r²SCAN predicts that inverse Heusler Fe2CoSi [F-43m] has an average volume per atom of 10.8 Å3/atom.
PBEsol gives ZrTi5Ge3 [Amm2] an average volume per atom of 16.6 Å3/atom.
PET-OMat-S+D3(BJ) (machine-learned potential) predicts that In4P2AsSb [P3m1] has an average volume per atom of 28.6 Å3/atom.
PET-MAD-S 1.6 (machine-learned potential) gives PtAuAg2 [C2/m] an average volume per atom of 16.8 Å3/atom.
LDA predicts that Sc2Rh4Ag2B [I4/mmm] has an average volume per atom of 14.2 Å3/atom.
r2SCAN+rVV10 predicts that GaB2N3 [Amm2] has an average volume per atom of 10.1 Å3/atom.
r²SCAN predicts that Hf3Cu [P4/mmm] has an average volume per atom of 19.4 Å3/atom.
PBEsol gives BaSrNi2Pb6 [Amm2] an average volume per atom of 26.9 Å3/atom.
PBEsol gives Mg2La4IrRh5Ga8 [Fmm2] an average volume per atom of 19.1 Å3/atom.
PET-OMat-S (machine-learned potential) predicts that Sr2CaIn2As4 [C2/m] has an average volume per atom of 29.9 Å3/atom.
PET-MAD-S 1.6 (machine-learned potential) gives Sn5HgSe6 [C2/m] an average volume per atom of 26.6 Å3/atom.
N12 predicts that V2W [C2/m] has an average volume per atom of 14.0 Å3/atom.
r²SCAN gives BaZrIr [P4/nmm] an average volume per atom of 28.3 Å3/atom.
HSE06 predicts that BeCd3S2Te2 [R3m] has an average volume per atom of 27.0 Å3/atom.
HISS gives NbNiSi [Pnma] an average volume per atom of 13.1 Å3/atom.
PET-OMat-S (machine-learned potential) gives Ca4GeTe5 [I4/mmm] an average volume per atom of 31.8 Å3/atom.
r²SCAN gives TlCuZrSe3 [Cmcm] an average volume per atom of 24.1 Å3/atom.
WC gives Cs3NaS2 [P-4m2] an average volume per atom of 38.6 Å3/atom.
PBEsol predicts that Y2AlCo3 [R-3m] has an average volume per atom of 15.3 Å3/atom.
HSE06 predicts that TaNb2Si6 [C222] has an average volume per atom of 14.4 Å3/atom.
r²SCAN predicts that Rb2PdH4 [P4_2/mnm] has an average volume per atom of 21.0 Å3/atom. Measurements on Rb2PdH4 (P42/mnm) find a volume of 20.60 Å³/atom (diffraction).
BEEF-vdW predicts that delta-Ni2Al3 has an average volume per atom of 14.0 Å3/atom.
r²SCAN gives ThCuAsO [P4/nmm] an average volume per atom of 16.6 Å3/atom.
PBEsol+D3(BJ) gives Cs4KCuBi2 [R-3m] an average volume per atom of 39.9 Å3/atom.
PBEsol gives B2 RhGa [Pm-3m] an average volume per atom of 13.4 Å3/atom. Measurements on RhGa (Pm-3m) find a volume of 13.55 Å³/atom (diffraction).
PET-OMat-S (machine-learned potential) gives Cu2Sn2AsP2Sb [C2] an average volume per atom of 24.3 Å3/atom.
PBEsol gives Ca2CoMoO6 [I4/m] an average volume per atom of 11.2 Å3/atom.
r²SCAN predicts that Pd2Ni3PtSi4 [Amm2] has an average volume per atom of 12.6 Å3/atom.
HSE06 gives Zn2HfGeO6 [R3] an average volume per atom of 10.7 Å3/atom.
MACE-MPA-0 (machine-learned potential) gives Sc2ZrS [C2/m] an average volume per atom of 21.8 Å3/atom.
PBEsol gives Y3AgCu2 [P4/mmm] an average volume per atom of 21.1 Å3/atom.
PET-OMat-S (machine-learned potential) gives Ta2NiGe [P2_1/m] an average volume per atom of 15.5 Å3/atom.